When A15 Mo3Ge (Pm-3n) is calculated with DFT-LDA, the ΔH_f is -0.21 eV per atom. Measurements on Mo3Ge (Pm-3n) find a formation enthalpy of -21 kJ/mol.
When tetragonal BSi2As (I-42d) (+1% biaxial strain parallel to (100)) is calculated with MACE-MPA-0 (machine-learned potential), the energy difference ΔE with respect to the unstrained lattice is 1.197 meV per atom and the average in-plane stress (tensile positive) is 1.178 GPa.
When tetragonal KMgSb (P4/nmm) is calculated with DFT-LDA, the average volume per atom is 29.5 Å³ per atom. In experiments on it, the volume is 31.65 Å³/atom (diffraction).
When tetragonal Fe2CoPtNi2 (P4mm) (-2.4% biaxial strain in (110), no Poisson relaxation) is calculated with r²SCAN+rVV10, the magnetic moment per atom is 1.56 μB per atom.
We ran DFT (r2SCAN) on Ca2CdSe3 (Immm) (remark: doubtful) and found that its direction-averaged hole mass m_h (harmonic mean) is 0.510 mₑ.
We ran rVV10 on orthorhombic stannous telluride (Pnma) (-1% biaxial strain parallel to (100)) and found that its average volume per atom is 33.6 Å³ per atom. In experiments on unstrained SnTe (Fm-3m), the volume is 31.45 Å³/atom (diffraction).
We ran r²SCAN+D3(BJ) on monoclinic As2Te5 (C2/m) and found that its length of lattice vector a is 14.01 Å, its unit-cell edge length b is 4.006 Å, its unit cell dimension c is 9.487 Å, its ρ is 5.904 g/cm3, its mean NN distance is 2.717 Å and its interaxial angle β in the conventional cell is 123.7 °.
We ran DFT (r2SCAN) on tetragonal In2AlP2As (I-4m2) and found that its calculated band-gap energy is 1.37 eV.
When orthorhombic Rb2AuBi (Cmcm) is calculated with hybrid DFT (HSE06), the average volume per atom is 40.4 Å³ per atom.
When rhombohedral ordered In0.5Al0.5P0.5Sb0.5 (R3m) is calculated with LAK, the average volume per atom is 28.5 Å³ per atom.
When orthorhombic TiRh5 (Cmmm) (at 10 GPa) is calculated with hybrid DFT (HSE06) (remark: without LO-TO splitting), the maximum zone-center phonon frequency (no LO-TO splitting) is 290 cm-1.
When tetragonal VTaAl6 (P4/mmm) is calculated with PET-MAD-S 1.6 (machine-learned potential), the ΔH_f is -0.35 eV per atom.
We ran DFT (PBEsol) on SnSi3 (Imm2) (+0.8% uniaxial strain along [001]) and found that its average volume per atom is 23.3 Å³ per atom.
We ran DFT-LDA on orthorhombic ditantalum pentoxide (Cmmm) (+1% biaxial strain parallel to (001)) and found that its average volume per atom is 13.7 Å³ per atom. In the lab, unstrained Ta2O5 (Pmmm) shows a volume of 12.73 Å³/atom (diffraction).
We ran DFT (PBEsol) on tetragonal ZnAgCu (I4mm) (remark: without LO-TO splitting) and found that its maximum zone-center phonon frequency (no LO-TO splitting) is 191 cm-1.
We ran hybrid DFT (HSE06) on orthorhombic Ge3Sn2C3 (Fmm2) and found that its calculated E_g^dir is 0.448 eV.
We ran AM05 on rhombohedral SrSb2Sc2O7 (R32) and found that its m_e* is 1.52 mₑ.
When Pt6SnSb (Fm-3m) is calculated with hybrid DFT (HSE06) (remark: doubtful: it includes the strain energy of another functional's geometry), the ΔH_f is -0.41 eV per atom.
We ran LC-ωPBE on In4AlAs5 (I-4m2) and found that its calculated E_g^dir is 4.994 eV.
When C49 hafnium digermanide (+1.5% biaxial strain in (001), no Poisson relaxation) is calculated with DFT (r2SCAN), the DOS near E_F (about ±0.2 eV) is 0.280 states/eV per atom, the energy difference ΔE with respect to the unstrained lattice is 6.412 meV per atom and the average in-plane stress (tensile positive) is 3.698 GPa.
When tetragonal ordered ZnGe0.5Si0.5N2 (I-42m) is calculated with DFT (r2SCAN), the average volume per atom is 10.7 Å³ per atom.
We ran DFT (PBEsol) on Zr2VC2N (I4/mmm) and found that its average volume per atom is 11.4 Å³ per atom.
We ran DFT (PBEsol) on Hf4CuGaC2 (P-6m2) (remark: without LO-TO splitting) and found that its maximum zone-center phonon frequency (no LO-TO splitting) is 579 cm-1.
We ran LAK on monoclinic ordered Si0.5Sn0.25Ge0.25 (Cc) (uniaxially strained by +1% along [001]) and found that its average volume per atom is 25.0 Å³ per atom.